r2SCAN+rVV10 predicts that SrEu2Zn (Cmcm) has a maximum atomic magnetic moment μ$_{max}$ of 7.03 μB, a magnetization of 1.28 T, a modulus of the electron spin polarization P(E$_{F}$) of 66 % and an energy advantage of parallel spin alignment over the best alternative arrangement of 23 meV per magnetic atom.
r2SCAN+U predicts that K$_{2}$Fe$_{2}$O(BO$_{3}$)$_{2}$ (P321) has a maximum atomic magnetic moment μ$_{max}$ of 3.71 μB, a magnetization of 0.00 T and an energy advantage of parallel spin alignment over the best alternative arrangement of -140 meV per magnetic atom.
r2SCAN+rVV10 gives EuErTe$_{2}$ (europium erbium telluride) (R$\bar{3}$m) (remark: 4f moments left out; the magnetic order is undecided) a maximum atomic magnetic moment μ$_{max}$ of 6.90 μB, a magnetization of 0.00 T, a modulus of the electron spin polarization P(E$_{F}$) of 0.00 % and an energy advantage of parallel spin alignment over the best alternative arrangement of -2 meV per magnetic atom.
r2SCAN+rVV10 gives the Ce-In compound Ce$_{2}$In (P6$_{3}$/mmc) (remark: the magnetic order is undecided) a maximum atomic magnetic moment μ$_{max}$ of 1.38 μB.
r2SCAN+rVV10 predicts that Hg8Zn3TiTe12 (P1) (remark: the magnetic order is undecided) has a maximum atomic magnetic moment μ$_{max}$ of 1.43 μB, a magnetization of 0.00 T and an energy advantage of parallel spin alignment over the best alternative arrangement of -2 meV per magnetic atom.
r2SCAN+rVV10 gives Ce4OsIr (C2/c) (remark: the magnetic order is undecided) a maximum atomic magnetic moment μ$_{max}$ of 0.75 μB, a magnetization of 0.28 T, a modulus of the electron spin polarization P(E$_{F}$) of 49 % and an energy advantage of parallel spin alignment over the best alternative arrangement of 0.0 meV per magnetic atom.
r2SCAN predicts that GdBiSe$_{3}$ (gadolinium bismuth selenide) (R3m) has a maximum atomic magnetic moment μ$_{max}$ of 6.99 μB, a magnetization of 0.00 T and an energy advantage of parallel spin alignment over the best alternative arrangement of -1 meV per magnetic atom.
r2SCAN+U gives MnBO$_{3}$ (C2/c) a maximum atomic magnetic moment μ$_{max}$ of 3.41 μB, a magnetization of 1.02 T and an energy advantage of parallel spin alignment over the best alternative arrangement of 8 meV per magnetic atom.
r2SCAN predicts that the Co-Ni compound Co$_{5}$Ni$_{2}$ (C2/m) has a maximum atomic magnetic moment μ$_{max}$ of 1.98 μB, a magnetization of 1.65 T, a modulus of the electron spin polarization P(E$_{F}$) of 67 % and an energy advantage of parallel spin alignment over the best alternative arrangement of 109 meV per magnetic atom.
r2SCAN predicts that CuHgF$_{5}$ (copper mercury fluoride) (C2/m) has a maximum atomic magnetic moment μ$_{max}$ of 1.13 μB, a magnetization of 0.00 T and an energy advantage of parallel spin alignment over the best alternative arrangement of -168 meV per magnetic atom.
r2SCAN predicts that the Co-Ni compound Co$_{4}$Ni$_{3}$ (I4/mmm) has a maximum atomic magnetic moment μ$_{max}$ of 2.00 μB, a magnetization of 1.49 T, a modulus of the electron spin polarization P(E$_{F}$) of 61 % and an energy advantage of parallel spin alignment over the best alternative arrangement of 50 meV per magnetic atom.
r2SCAN gives Sm2NiMnO6 (P21/c) (remark: 4f moments left out) a maximum atomic magnetic moment μ$_{max}$ of 2.62 μB, a magnetization of 0.52 T and an energy advantage of parallel spin alignment over the best alternative arrangement of 5 meV per magnetic atom. Experiment gives it a saturation moment per atom of 0.556 μB (polycrystal, SQUID-VSM at 5 K).
r2SCAN gives Sc$_{5}$Se$_{4}$ (scandium selenide) (I4/m) (remark: the magnetic order is undecided) a maximum atomic magnetic moment μ$_{max}$ of 0.26 μB, a magnetization of 0.00 T, a modulus of the electron spin polarization P(E$_{F}$) of 0.00 % and an energy advantage of parallel spin alignment over the best alternative arrangement of -2 meV per magnetic atom.
r2SCAN predicts that the Cr-Pd compound Cr$_{3}$Pd$_{13}$ (Amm2) has a maximum atomic magnetic moment μ$_{max}$ of 3.27 μB, a magnetization of 0.00 T, a modulus of the electron spin polarization P(E$_{F}$) of 0.00 % and an energy advantage of parallel spin alignment over the best alternative arrangement of -123 meV per magnetic atom.
r2SCAN gives LiGdZn$_{2}$Ge$_{2}$ (lithium gadolinium zinc germanide) (P6$_{3}$/mmc) (remark: the magnetic order is undecided) a maximum atomic magnetic moment μ$_{max}$ of 7.11 μB, a magnetization of 0.00 T, a modulus of the electron spin polarization P(E$_{F}$) of 0.00 % and an energy advantage of parallel spin alignment over the best alternative arrangement of -1 meV per magnetic atom.
r2SCAN predicts that CaNi$_{2}$O$_{4}$ (calcium nickel oxide) (Cmcm) (remark: the magnetic order is undecided) has a maximum atomic magnetic moment μ$_{max}$ of 0.92 μB, a magnetization of 0.34 T, a modulus of the electron spin polarization P(E$_{F}$) of 100 % and an energy advantage of parallel spin alignment over the best alternative arrangement of 4 meV per magnetic atom.
r2SCAN predicts that Mn3FeCo4 (P4/mmm) has a maximum atomic magnetic moment μ$_{max}$ of 3.13 μB, a magnetization of 2.17 T, a modulus of the electron spin polarization P(E$_{F}$) of 79 % and an energy advantage of parallel spin alignment over the best alternative arrangement of 86 meV per magnetic atom.
r2SCAN+rVV10 predicts that Hf6IrMo11O48 (Cm) (remark: the magnetic order is undecided) has a maximum atomic magnetic moment μ$_{max}$ of 0.29 μB, a magnetization of 0.01 T and an energy advantage of parallel spin alignment over the best alternative arrangement of 0.0 meV per magnetic atom.
HSE06 predicts that Gd2Sn2O7 (Fd-3m) has a maximum atomic magnetic moment μ$_{max}$ of 6.86 μB, a magnetization of 0.00 T and an energy advantage of parallel spin alignment over the best alternative arrangement of -1 meV per magnetic atom. Experimentally, it has an ordered moment of 6 μB (pyrochlore, for Gd, 0.1 K, powder neutron diffraction).
r2SCAN gives ScVO$_{3}$ (scandium vanadium oxide) (Ibca) (remark: the magnetic order is undecided) a maximum atomic magnetic moment μ$_{max}$ of 1.55 μB, a magnetization of 0.42 T and an energy advantage of parallel spin alignment over the best alternative arrangement of 0.0 meV per magnetic atom.
r2SCAN+U predicts that Sr$_{7}$CuW$_{16}$O$_{48}$ (strontium copper tungsten oxide) (P1) has a maximum atomic magnetic moment μ$_{max}$ of 0.46 μB, a magnetization of 0.17 T and an energy advantage of parallel spin alignment over the best alternative arrangement of 3 meV per magnetic atom.
r2SCAN gives Zr4PdCu3 (Pmm2) (remark: the magnetic order is undecided) a maximum atomic magnetic moment μ$_{max}$ of 0.23 μB, a magnetization of 0.00 T, a modulus of the electron spin polarization P(E$_{F}$) of 0.00 % and an energy advantage of parallel spin alignment over the best alternative arrangement of -2 meV per magnetic atom.
HSE06 predicts that Ba$_{2}$MoO$_{4}$ (barium molybdenum oxide) (I4/mmm) has a maximum atomic magnetic moment μ$_{max}$ of 0.97 μB, a magnetization of 0.00 T and an energy advantage of parallel spin alignment over the best alternative arrangement of -162 meV per magnetic atom.
r2SCAN predicts that Ga$_{7}$Ta$_{8}$ReF$_{48}$ (gallium tantalum rhenium fluoride) (P1) (remark: the magnetic order is undecided) has a maximum atomic magnetic moment μ$_{max}$ of 2.23 μB, a magnetization of 0.04 T and an energy advantage of parallel spin alignment over the best alternative arrangement of 0.0 meV per magnetic atom.
r2SCAN predicts that Sr2NiIrO6 (I4/m) has a maximum atomic magnetic moment μ$_{max}$ of 1.70 μB, a magnetization of 0.00 T and an energy advantage of parallel spin alignment over the best alternative arrangement of -9 meV per magnetic atom.
r2SCAN gives La$_{4}$Ge$_{2}$Sb (I$\bar{4}$2d) (remark: the magnetic order is undecided) a maximum atomic magnetic moment μ$_{max}$ of 0.05 μB, a magnetization of 0.03 T, a modulus of the electron spin polarization P(E$_{F}$) of 21 % and an energy advantage of parallel spin alignment over the best alternative arrangement of 1 meV per magnetic atom.
r2SCAN gives MgRuB (magnesium ruthenium boride) (Pnma) (remark: the magnetic order is undecided) a maximum atomic magnetic moment μ$_{max}$ of 0.09 μB, a magnetization of 0.03 T, a modulus of the electron spin polarization P(E$_{F}$) of 20 % and an energy advantage of parallel spin alignment over the best alternative arrangement of 2 meV per magnetic atom.
r2SCAN gives the Mo-Mn-Ni-Al compound MoMn$_{8}$Ni$_{9}$Al$_{18}$ (C2/m) a maximum atomic magnetic moment μ$_{max}$ of 3.12 μB, a magnetization of 0.61 T, a modulus of the electron spin polarization P(E$_{F}$) of 1 % and an energy advantage of parallel spin alignment over the best alternative arrangement of 9 meV per magnetic atom.
r2SCAN gives the Co-Ni compound Co$_{3}$Ni$_{7}$ (C2/m) a maximum atomic magnetic moment μ$_{max}$ of 2.05 μB, a magnetization of 1.19 T, a modulus of the electron spin polarization P(E$_{F}$) of 70 % and an energy advantage of parallel spin alignment over the best alternative arrangement of 68 meV per magnetic atom.
r2SCAN gives the Co-Ga compound Co$_{3}$Ga (P6$_{3}$/mmc) a maximum atomic magnetic moment μ$_{max}$ of 1.79 μB, a magnetization of 1.28 T and a modulus of the electron spin polarization P(E$_{F}$) of 73 %.
r2SCANh gives Zn$_{16}$AsSe$_{15}$ (Cm) a maximum atomic magnetic moment μ$_{max}$ of 0.23 μB and a magnetization of 0.02 T.
r2SCAN+rVV10 gives TlGd$_{2}$CuSe$_{4}$ (thallium gadolinium copper selenide) (Cmcm) a maximum atomic magnetic moment μ$_{max}$ of 6.98 μB, a magnetization of 0.00 T and an energy advantage of parallel spin alignment over the best alternative arrangement of -4 meV per magnetic atom.